Calculated properties

Calculations on Cs₂NaRhF₆ in Fm-3m with HSE06 yield a theoretical Eg of 4.41 eV.
Calculations on B2NP in P3m1 with optB88-vdW yield a theoretical Eg of 0.76 eV.
With TASK, we obtain for 8H-zinc sulfide in P6₃mc (-3.6% biaxial strain in the (10-10) plane) a theoretical Eg of 3.81 eV. Measurements on unstrained ZnS (8H, P63mc) find a band gap of 3.83 eV.
With HSE06, we obtain for RuAl₅ in P-62m a theoretical Eg of 0.00 eV.
With HISS, we obtain for Ba₂Cd₂Au₄LiZn in C222 a theoretical Eg of 0.00 eV.
Calculations on Y₆WO₁₂ in R-3 (+3% biaxial strain in the (11-20) plane, other dimensions held) with HSE06 yield a theoretical Eg of 4.68 eV.
Calculations on ordered Cd₀.₄Zn₀.₆S₀.₄Te₀.₆ in R3m (+1.6% biaxial strain in the (0001) plane) with DD-RSH-CAM yield a theoretical Eg of 1.32 eV.
With RS-DDH, we obtain for AuGaS₂ in I-42m a theoretical Eg of 3.03 eV.
Calculations on ordered Mg₀.₅Zn₀.₅O in P4/nmm (at 3 GPa) with optB88-vdW yield a theoretical Eg of 2.16 eV. In the lab, Mg0.5Zn0.5O (alloy) shows a band gap of 4.5 eV (film).
With HISS, we obtain for Sc₅Co₄Ni in P4/mmm (+2.4% uniaxial strain along [100]) a theoretical Eg of 0.00 eV.
With optB88-vdW+SOC, we obtain for Zr₂CoIr₃In₂ in C222 (+3% biaxial strain in the (010) plane) a theoretical Eg of 0.00 eV.
Calculations on fergusonite LaNbO4 in C2/c (+1% biaxial strain in the (010) plane) with r²SCANh yield a theoretical Eg of 5.13 eV. In the lab, LaNbO4 (C2/c) shows an optical gap of 4.35 eV (from a fit that allows for excitons, at an unstated temperature, by diffuse reflectance, on a powder).
Calculations on YRuGa in P-62m (on the lattice of ScRuGa) with LDA yield a theoretical Eg of 0.00 eV.
With HSE06, we obtain for Sr₃ZnMg₃Si₂ in P-62m (on the lattice of Sr3ZnAl3Si2) a theoretical Eg of 0.00 eV.
Calculations on Rb₄Li₂BiSb in Amm2 (+3% uniaxial strain along [001], other dimensions held) with HSE06 yield a theoretical Eg of 0.95 eV.
With HSE06, we obtain for NiBi₂ in C2/m a theoretical Eg of 0.00 eV.
With HSE06, we obtain for Mg₂NiO₃ in P-3m1 a theoretical Eg of 5.08 eV.
With HSE06, we obtain for La₄Sc in R-3m (at 1.5 GPa) a theoretical Eg of 0.00 eV.
Calculations on ScBiO3 in R-3 with PBEsol0 yield a theoretical Eg of 4.10 eV.
Calculations on ordered Sr₀.₅Ca₀.₅O in P4/mmm (1 + 1 superlattice) with PBEsol+D3(BJ) yield a theoretical Eg of 3.30 eV.
With HSE06, we obtain for w-boron nitride a theoretical Eg of 6.54 eV. Experiment gives BN (hexagonal, P63/mmc) a band gap of 5.95 eV (single crystal, direct).
Calculations on EuScZn₄ in Pmmm with HSE06 yield a theoretical Eg of 0.00 eV.
With PBEsol+DMFT, we obtain for La2NiN2 in I4/mmm a theoretical Eg of 0.00 eV.
Calculations on ordered Mg₀.₄Zn₀.₂Cd₀.₄S in Imm2 with HSE06 yield a theoretical Eg of 3.02 eV.
With HSE06, we obtain for cubic perovskite BaMoO₃ (-2% uniaxial strain along [111]) a theoretical Eg of 0.00 eV.
Calculations on NbV3C4 in Pmm2 with optB86b-vdW yield a theoretical Eg of 0.00 eV.
Calculations on kesterite-type CZTSe (at 6 GPa) with evGW0@r²SCAN yield a theoretical Eg of 0.49 eV. When Cu2ZnSnSe4 (kesterite, I-4) at ambient pressure is measured, the band gap is 1.05 eV (direct, at zone centre, diffuse reflectance and transmission).
Calculations on Mg2Hf2Pd in I4/mmm with HSE06 yield a theoretical Eg of 0.00 eV.
With r²SCAN, we obtain for Rb3HCl2 in P-3m1 a theoretical Eg of 3.76 eV.
With PBEsol+D3(BJ), we obtain for CaAu₂GaAl in I-4m2 (on the lattice of CaZn2GaAl) a theoretical Eg of 0.00 eV.
With r²SCAN, we obtain for Ca₂AsP₃N₈ in P1 a theoretical Eg of 3.55 eV.
Calculations on K2TeO3 in Cc with HSE06 yield a theoretical Eg of 4.46 eV.